Crystal	Symmetry	Case	Functional	Remark	Result	expt.
olivine-type lithium magnesium orthophosphate	-	-	PBE0	-	lattice constant a 10.142 Å; lattice constant b 5.901 Å; lattice constant c 4.680 Å	a = 10.147, b = 5.909, c = 4.692 Å (diffraction, on the paper's own axes)
CaZn2P2	P-3m1	-	r²SCAN+rVV10	-	cohesive energy 3.38 eV per atom	-
Li2GeO3	Cmc21	-	r²SCANh	-	static dielectric constant 6	static permittivity 9.5
tetragonal strontium tungsten oxide	-	-	rVV10	without LO-TO splitting	highest zone-center phonon 887 cm⁻¹	highest zone-centre phonon 921 cm⁻¹ (room-temperature Raman scattering)
spinel mercury thiochromite	-	-	r²SCAN0	-	volume 19 Å³ per atom	-
C14 TiCr2	-	-	revPBE+D3	-	magnetic moment 0.0 μB per atom	-
AlB2-type lutetium diboride	-	-	DFT-r2SCAN	-	formation energy -0.8 eV per atom	-
NaInTe2	I4/mcm	-	r²SCAN+D3	-	formation energy -0.7 eV per atom	-
alpha-quartz-type GaAsO4	P3121	-	BEEF-vdW	-	computed least direct gap 3.35 eV	-
rock-salt nickelous oxide	-	-	AM05	-	bulk modulus 220 GPa	bulk modulus 199 GPa (bunsenite, isothermal, XRD compression)
Magnéli phase tetravanadium heptoxide	-	-	optB88-vdW	-	formation energy -2.6 eV per atom	formation enthalpy -635 kcal/mol (298 K)
scheelite-type CaMoO4	I41/a	-	revPBE	-	lattice constant a 5.343 Å; lattice constant c 11.781 Å	a = 5.226, c = 11.43 Å (scheelite, 298 K, X-ray diffraction)
lutetium monosilicide (LuSi)	Cmcm	-	vdW-DF2	-	volume 21 Å³ per atom	-
C16 Zr2Ni	I4/mcm	-	DFT-PBEsol	-	elastic constant C33 175 GPa; elastic constant C44 28.2 GPa; elastic constant C66 9.9 GPa	C33 144.8 GPa (single crystal, 293 K), C44 23.99 GPa (single crystal, 293 K), C66 9.66 GPa (single crystal, 293 K)
δ-caesium lead triiodide	Pnma	geometry optimized at the r²SCAN+rVV10 level	DD-r²SCANH with spin-orbit coupling	-	computed least direct gap 3.24 eV	-
lithium azide (LiN3)	C2/m	-	SCAN, Reuss's bound, as under hydrostatic pressure	-	bulk modulus 36 GPa	bulk modulus 19.1 GPa (equation of state)
body-centered cubic trisilver phosphate	-	-	HSEsol	-	computed least direct gap 1.83 eV	-
Cu3SbSe3	Pnma	-	DFT-PBE	-	formation energy -0.1 eV per atom	formation enthalpy -164 kJ/mol, or -0.2428 eV/atom (298 K, EMF)
hcp thulium	P63/mmc	-	vdW-DF3-opt2	4f moments left out	magnetic moment 0.0 μB per atom	saturation moment per atom 7.14 μB
K2SiO3	P21/c	-	LAK	-	lattice constant a 6.254 Å; lattice constant b 12.693 Å; lattice constant c 15.733 Å; cell angle β 107.43 degrees	-
antifluorite Na2S	Fm-3m	-	DFT-HSE06	-	computed least direct gap 3.47 eV	-
monoclinic copper germanium sulphide	Cc	-	revPBE+D3	-	volume 18 Å³ per atom	-
cubic tricopper nitride	-	-	PET-MAD, harmonic, on a structure that the potential relaxed and DFT didn't	without LO-TO splitting	highest zone-center phonon 681 cm⁻¹	Cu3N (cubic anti-ReO3, Pm-3m): highest zone-centre phonon 629.1 cm⁻¹ (film, FTIR reflectivity and transmissivity)
post-perovskite CaPtO3	-	-	optB86b-vdW	-	bulk modulus 161 GPa	-